First-principles data

EuCo<sub>3</sub>O<sub>6</sub> (C2/m) by r2SCAN+U => d<sub>NN</sub>(Co–O) 1.91 Å, d<sub>NN</sub>(Eu–O) 2.33 Å
C8HCsN4O2 (P-1) by r2SCAN+rVV10 => volume 14.2 Å³/atom [lab value: volume = 14.87 Å³/atom (295 K, diffraction)]
Sr3Ga4 (Cmcm) by r2SCAN meta-GGA => hyperbolic bandwidth 0.00 eV, average interband ε₂ between 800 and 2500 nm 34
Al<sub>2</sub>GeCl<sub>8</sub> (C2/m) by r2SCAN+rVV10 shifted to the HSE06 gap => long-wavelength index of refraction 1.80, electronic part of the relative permittivity (ε<sub>el</sub>) 3.22, n at 589 nm 1.84, long-wavelength Δn 0.085, birefringence value (Δn) at λ = 589 nm 0.093, Abbe value 27